DFT-PBEsol gives TaTi$_{3}$C$_{2}$N$_{2}$ (P4/mmm, #123) an E$_{form}$ of -1.37 eV atom⁻¹. rev-vdW-DF2 predicts that Pd4SnBi (F-43m) has an E$_{form}$ of -0.12 eV atom⁻¹. hybrid DFT (HSE06) gives Cd$_{2}$Mg$_{3}$ZnSe$_{6}$ (P1, #1) an E$_{form}$ of -1.10 eV atom⁻¹. PET-OMAD-S+D3(BJ) (machine-learned potential) predicts that ordered Cd$_{0.25}$Zn$_{0.75}$S$_{0.75}$Te$_{0.25}$ (P3m1, #156) has an E$_{form}$ of -0.61 eV atom⁻¹. In the lab, HfNi3 (P63/mmc) shows a formation enthalpy of -200 kJ/mol, or -0.52 eV per atom. RPA@PBEsol predicts that HfNi$_{3}$ (Pm-3m, #221) (remark: doubtful: it includes the strain energy of another functional's geometry) has an E$_{form}$ of -0.46 eV atom⁻¹. DFT-PBEsol gives AgGa$_{2}$BiSe$_{2}$ (I-4m2, #119) an E$_{form}$ of -0.18 eV atom⁻¹. hybrid DFT (HSE06) predicts that ordered Ge$_{0.5}$Si$_{0.5}$O$_{2}$ (C222$_{1}$, #20) (remark: doubtful: it includes the strain energy of another functional's geometry) has an E$_{form}$ of -2.34 eV atom⁻¹. DFT (r2SCAN) predicts that LaY$_{2}$AlN (P4/mmm, #123) has an E$_{form}$ of -1.00 eV atom⁻¹. In experiments on CdAg2SnS4 (phase not stated), the formation enthalpy is -383.3 kJ/mol (298 K). r2SCAN+rVV10 gives CdAg2SnS4 (I-4) an E$_{form}$ of -0.50 eV atom⁻¹. SCAN+rVV10 gives Hf2Ru6B (Fm-3m) an E$_{form}$ of -0.45 eV atom⁻¹. r2SCAN+SOC predicts that Mo$_{4}$AlSnC$_{2}$ (P-6m2, #187) has an E$_{form}$ of -0.07 eV atom⁻¹. r2SCAN+SOC predicts that K$_{3}$La$_{3}$S$_{3}$Te$_{2}$Se (Cm, #8) has an E$_{form}$ of -2.03 eV atom⁻¹. PBEsol+D3 gives LaAgOSe (P4/nmm, #129) an E$_{form}$ of -2.13 eV atom⁻¹. MS1 gives CaTi$_{2}$Au$_{3}$ (P4/mmm, #123) (remark: doubtful: it includes the strain energy of another functional's geometry) an E$_{form}$ of -0.59 eV atom⁻¹. rev-vdW-DF2 gives MgZn$_{5}$CdO$_{7}$ (Cm, #8) (remark: doubtful: it includes the strain energy of another functional's geometry) an E$_{form}$ of -1.68 eV atom⁻¹. DFT-PBEsol predicts that Cu$_{2}$CdSiO$_{4}$ (C2/m, #12) has an E$_{form}$ of -1.36 eV atom⁻¹.